Computed values

In₂K₃Br₅ (I4/mmm), (110) surface plane, slab thickness = 13.0 Å by HSE06 hybrid DFT -> calculated direct band gap 3.244 eV
Ca₂AsI (R3̄m), (112̄0) surface plane, slab thickness = 6.5 Å by DFT (PBEsol) -> ionisation energy 3.68 eV
NbCs₂Cl₄I₂ (I4/mmm), (100) surface plane, slab thickness = 11.6 Å by r2SCAN meta-GGA -> vacuum work function 4.32 eV
Ir₂Ba₂BGe₂ (C2/m), (010) surface plane, slab thickness = 10.7 Å by r2SCAN+SOC -> vacuum work function 3.45 eV
RhSi3As2 (P1), Ru substituting for Rh (site 1 of 2), 1 in 6 by r2SCAN+rVV10 -> energy of substitution 1.15 eV
Nb₄GeSe₈ (C2/m) by vdW-DF2 (remark: doubtful: it includes the strain energy of another functional's geometry) -> ΔH_f -0.61 eV/atom
Al₂Zn₂MgBa (P3̄m1) by r2SCAN meta-GGA -> density of states within about 0.4 eV of the Fermi energy 0.435 states/eV per atom
SbSeCl (C2/m), freestanding sheet, thickness 1 layer by DFT-LDA -> conduction band minimum below the vacuum level 5.08 eV
NbTlOBr₄ (C2), freestanding sheet, 2L by r2SCAN+rVV10 -> calculated band gap 1.38 eV
Al₅GaAs₅Sb (Pm), neutral missing Al atom (V_Al) (site 5 of 5), 48-atom supercell, referenced to the pure elements by LAK (remark: doubtful: it includes the strain energy of another functional's geometry) -> E_f 3.76 eV
Zr3Au2Zn4, (001) film, about 14 Å thick ({10-11} on the underlying hexagonal axes), with Cu for the outermost Zn by DFT (PBEsol) -> density of states within about 0.2 eV of the Fermi energy 0.631 states/eV per atom
Rh₂FeS₄ (I4₁/amd) by SCAN+rVV10 -> density of states within about 0.4 eV of the Fermi energy 0.580 states/eV per atom
Nb2WGe2 (P4/mbm) by HSE06 hybrid DFT -> ΔH_f -0.29 eV/atom
IrTi₂Si₂ (P4/mbm) by HSE06 hybrid DFT -> density of states within about 0.4 eV of the Fermi energy 0.296 states/eV per atom
Ga₂Pt₂CaBa (P3̄m1) by MS0 -> density of states within about 0.2 eV of the Fermi energy 0.502 states/eV per atom
In2ZrI6 (R-3), sheet, 3 layers by r2SCAN+rVV10 -> mean nearest-neighbour distance 2.980 Å, vertical distance between the top and bottom atoms 16.16 Å, mean interlayer distance 6.420 Å
Ir8Pt (I4/mmm), (101) surface, 3.5 Å film by DFT (PBEsol) -> density of states within about 0.2 eV of the Fermi energy 1.562 states/eV per atom
AuTaHf₂ (P4/mmm), Mo atom occupying a Ta lattice site (Mo_Ta), site fraction 1/8 by r2SCAN+rVV10 -> energy of substitution -0.40 eV
LuPO₄ (I4₁/a), (001) surface plane, slab thickness = 13.7 Å by WC -> conduction band minimum below the vacuum level 2.03 eV
RuNi2Cu2 (R-3m), (11-20) surface, 7.7 Å film by HSE06 hybrid DFT -> calculated band gap 0.00 eV
Cu₂SiS₃ (Cmc2₁), (110) surface plane, slab thickness = 5.4 Å by HSE06 hybrid DFT -> calculated band gap 2.13 eV; vs lab value: bulk Cu2SiS3 (Cc): band gap = 2.56 eV (powder)
Cu₂Ti (Cmcm), (100) surface plane, slab thickness = 7.9 Å by DFT (PBEsol) -> density of states within about 0.4 eV of the Fermi energy 1.059 states/eV per atom
Zr₂FeAgF₁₁ (C2/m), Lu atom occupying a Zr lattice site (Lu_Zr), site fraction 1/4 by WC (remark: doubtful: it includes the strain energy of another functional's geometry) -> energy of substitution -0.56 eV
CaPd6In6 (Immm) by DFT (PBEsol) -> K_0 116 GPa
ordered PtS₀.₈Se₁.₂ (P3m1), Nb atom occupying a Pt lattice site (Nb_Pt) (site 4 of 5), dopant: Nb, 20% by r2SCAN+D3(BJ) -> lattice parameter along the a axis 3.613 Å, cell length c 27.31 Å, average bond length at the dopant site (6 nearest neighbors) 2.574 Å, volumetric strain based on volume per atom 3.054 %
NiPdLaGe₂ (P4/nmm) by r2SCAN meta-GGA -> calculated band gap 0.00 eV
SrCaPd4Sn2 (P-6m2), Na substituting for Ca, 1 in 4 by BEEF-vdW (remark: doubtful: it includes the strain energy of another functional's geometry) -> energy of substitution 1.42 eV
monoclinic HfO₂, (110) surface plane, slab thickness = 10.8 Å by HSE06 hybrid DFT -> conduction band minimum below the vacuum level 1.54 eV; vs lab value: HfO2 (phase not stated): electron affinity = 2.7 eV
Al₃Ga₂PAs₄ (R3m), (112̄0) surface plane, slab thickness = 6.0 Å by r2SCAN meta-GGA -> calculated band gap 0.66 eV
BiInMnZr₆ (P6̄) by r2SCAN-L -> density of states within about 0.4 eV of the Fermi energy 1.089 states/eV per atom
Zr₂Sr₂Sb₂OF₂ (I4/mmm) by DFT (PBEsol) (remark: without LO-TO splitting) -> highest Γ-point phonon frequency 504 cm-1
ScLuY₂O₆ (P6̄m2), (112̄0) surface plane, slab thickness = 7.2 Å by HSE06 hybrid DFT -> surface formation energy 1.25 J m-2